DFT results

PBEsol gives VIrCoGe (vanadium iridium cobalt germanide) in P4mm a volume of 12.9 Å³/atom.
r2SCAN gives beta-molybdenum monoboride in Cmcm (-0.8% uniaxial strain along [010]) a volume of 10.3 Å³/atom. When unstrained MoB (I41/amd) is measured, the volume is 10.23 Å³/atom (diffraction).
LAK gives fcc platinum (-3.6% uniaxial strain along [001]) a volume of 16.0 Å³/atom. In the lab, unstrained Pt (Fm-3m) shows a volume of 15.09 Å³/atom (diffraction).
PBEsol gives ordered Pb2Cu2Te0.5S0.5Se2 in P-1 (-1.2% biaxial strain in the (100) plane) a volume of 22.4 Å³/atom.
r2SCAN predicts that Au2Ag2Ga in C2/c has a volume of 17.2 Å³/atom.
PBEsol gives the Ir-Ag-Cu-Ga compound IrAgCu2Ga4 in P3m1 a volume of 15.1 Å³/atom.
r2SCAN predicts that Br2Cl2Rb2Zn in I4/mmm has a volume of 30.2 Å³/atom.
PET-OMat-S (machine-learned potential) predicts that KAgH3 (potassium silver hydride) in I4/mmm has a volume of 14.1 Å³/atom.
r2SCAN predicts that Mo2N4Na8O3S in P1 (at 2.5 GPa) has a volume of 15.3 Å³/atom.
MACE-MPA-0 (machine-learned potential) predicts that Ge3Si in C2/m has a volume of 22.5 Å³/atom.
MACE-MPA-0 (machine-learned potential) predicts that Ca2ScCu4Ge3 in P-4m2 has a volume of 18.5 Å³/atom.
PBEsol gives the In-Cu-Sn compound InCu5Sn2 in Pmm2 a volume of 15.9 Å³/atom.
PET-OMat-S+D3(BJ) (machine-learned potential) predicts that C3H12AlN in R3m (+1.2% biaxial strain in the (11-20) plane) has a volume of 9.6 Å³/atom.
PET-OMAD-S (machine-learned potential) gives Ge7C3 in Cm a volume of 15.8 Å³/atom.
r2SCAN gives AgPbSeF in P4/nmm (+1% biaxial strain in the (001) plane) a volume of 20.4 Å³/atom.
SevenNet-0+D3(BJ) (machine-learned potential) predicts that BeS (beryllium sulphide) in P-3m1 has a volume of 16.0 Å³/atom.
PBEsol predicts that Pd6AlSb (palladium aluminum antimonide) in Amm2 has a volume of 15.0 Å³/atom.
PBEsol predicts that the Hf-Ni-Cu-Ga compound Hf2Ni3CuGa2 in P3m1 (-1.5% uniaxial strain along [0001]) has a volume of 14.0 Å³/atom.
PBEsol predicts that TaCoIrAl5 in Pmm2 has a volume of 14.2 Å³/atom.
r2SCAN predicts that Ga2Al3Sb5 in Cm has a volume of 29.3 Å³/atom.
PET-OMat-S (machine-learned potential) gives TiMoGe (titanium molybdenum germanide) in Pnma a volume of 16.0 Å³/atom.
PBEsol predicts that ScBiS3 (scandium bismuth sulfide) in P2_1/m has a volume of 24.8 Å³/atom.
SG4 gives the Nb-Cr-Mo compound NbCr4Mo2 in R-3m a volume of 13.3 Å³/atom.
LDA predicts that the Co-Ag compound CoAg in R-3m (+0.8% biaxial strain in the (0001) plane) has a volume of 13.3 Å³/atom.